DFT results

Crystal	Symmetry	System	Functional	Remark	Result	experimental value
tetragonal Hg3Cd2Te5	I-4m2	-	Stillinger-Weber (force field)	-	volume 33.8 Å3/atom	-
CO2	Pnma	started as Pna21	r2SCAN+D3(BJ)	doubtful: two programs disagree under rVV10	volume 14.0 Å3/atom	CO2 (Pa-3): volume 14.82 Å³/atom (150 K, diffraction)
monoclinic Sn2ZnCdK4	Cm	-	DFT-PBEsol	-	heat of formation -0.18 eV atom⁻¹	-
Cu3In	Pmmn	-	hybrid DFT (HSE06)	-	volume 14.3 Å3/atom	-
tetragonal NbZnAgO4	I-4	on the lattice of AgZnVO4	hybrid DFT (HSE06)	-	average nearest-neighbor distance 1.918 angstrom; average Nb-site bond length (4 nearest neighbors) 1.835 angstrom	-
monoclinic V3TaB4	Cm	Imm2 order	DFT (LDA)	doubtful: it includes the strain energy of another functional's geometry	energy difference ΔE with respect to the Cm ordered configuration 0.040 meV/atom	-
orthorhombic MgHgSe2	Pmmn	-	DFT (LDA)	-	spectral reflectance at 589 nm 38.73 %; optical constant n at 193 nm 1.878; imaginary refractive index (193 nm) 1.624	-
MnRh2Ge4	P4/mmm	-	DFT (r2SCAN)	-	computed energy band gap 0.00 eV	-
orthorhombic MgSiN2	Pna2_1	at 6 GPa	LAK	-	volume 10.3 Å3/atom	-
tetragonal HgAgNi8La4Sb6	I-42m	-	DFT (r2SCAN)	-	volume 19.9 Å3/atom	-
rhombohedral CuRbF6	R-3	-	DFT (r2SCAN)	doubtful: two programs disagree under PBEsol	me* 4.98 m0	-
rhombohedral V8TaZr3	R3m	-	HISS	-	computed energy band gap 0.00 eV	-
triclinic GaYI2Cl2	P-1	-2% biaxial strain in the (001) plane	r2SCAN+rVV10	-	lattice constant a 7.656 angstrom; lattice parameter b 7.878 angstrom; unit-cell edge length c 8.372 angstrom; D_calc 3.918 g cm⁻³; average nearest-neighbor distance 2.809 angstrom; distance from gallium to the closest atom in its first coordination shell 2.938 angstrom	-
triclinic C4H4GaI3N2	P-1	-2.4% biaxial strain in the (010) plane	r2SCAN+D4	-	volume 18.9 Å3/atom	unstrained C4H4GaI3N2 (P-1): volume 19.56 Å³/atom (123 K, diffraction)
rhombohedral Zn3Be2S5	R3m	+1.2% uniaxial strain along [0001]	PET-OMAD-S+D3(BJ) (machine-learned potential)	-	elastic strain energy 1.107 meV/atom; uniaxial stress (+ tensile, − compressive) 1.765 GPa	-
hexagonal CuSc2Ge3	P-6m2	-	hybrid DFT (HSE06)	-	compression modulus 92 GPa	-
cubic CuPt6Cr	Fm-3m	-	PET-OMat-S (machine-learned potential)	-	heat of formation -0.18 eV atom⁻¹	-
rhombohedral BiNaCl6	R-3m	-	DFT-PBEsol	-	me* 0.41 m0	-
tetragonal AuNi2V2	P4/mbm	-	hybrid DFT (HSE06)	-	computed energy band gap 0.00 eV	-
HgGe2SnS4	Cmmm	-	DFT-PBEsol	-	heat of formation -0.26 eV atom⁻¹	-
cubic Co6Hf2B	Fm-3m	-	TPSS	-	magnetization M 0.31 Bohr magnetons per atom	-
orthorhombic Al3Sb2Se	Immm	-	DFT (r2SCAN)	-	computed energy band gap 0.00 eV	-
tetragonal Fe3Ta2Ti	P4/mmm	-	MACE-MPA-0 (machine-learned potential)	-	heat of formation -0.23 eV atom⁻¹	-
monoclinic TiCsSe2	C2/c	-3% biaxial strain in the (100) plane	hybrid DFT (HSE06)	doubtful	directionally averaged hole effective mass (harmonic mean) 4.761 m0	-
monoclinic Al4CuCo	C2/m	-	DFT-PBEsol	-	volume 13.3 Å3/atom	-
Sb	Im-3m	at 2 GPa	r2SCAN+SOC	-	electronic DOS in a window of about ±0.2 eV centered on the Fermi energy 0.576 states/eV per atom; average Fermi velocity 14.88 10⁵ m/s	-
InPt5Pd2	I4/mmm	-	DFT-PBEsol	-	computed energy band gap 0.00 eV	-
monoclinic TiCdBaSe4	P2_1/m	+2% biaxial strain in the (100) plane, other dimensions held	DFT (r2SCAN)	-	directionally averaged hole effective mass (harmonic mean) 1.142 m0; elastic strain energy 3.261 meV/atom; average in-plane stress (σxx + σyy)/2 (tensile > 0) 0.906 GPa	-
orthorhombic AuLi3I4	Amm2	-	PET-OMat-S (machine-learned potential)	without LO-TO splitting	highest phonon wavenumber at q = 0 (without LO–TO splitting) 309 1/cm	-
orthorhombic Ni3CoSi4	Pmc2_1	-3% biaxial strain in the (001) plane	DFT-PBEsol	-	volume 11.3 Å3/atom	-
monoclinic Hg2Ge2PAs3	Pc	-	SevenNet-l3i5 (machine-learned potential)	-	Hill shear modulus 18.53 GPa; polycrystalline Young's modulus (Hill) 50.33 GPa; highest phonon frequency at q = 0 for the cell used in the calculation 314.2 1/cm; ΔE relative to the C2 ordered structure (50% unlike pairs) 1.115 meV/atom; isotropic Poisson ratio (VRH) 0.358; polycrystalline longitudinal elastic wave velocity vl 3.599 km/s	-
M-fergusonite NbLuO4	-	+3% biaxial strain in the (001) plane	DFT-PBEsol	-	volume 12.0 Å3/atom	-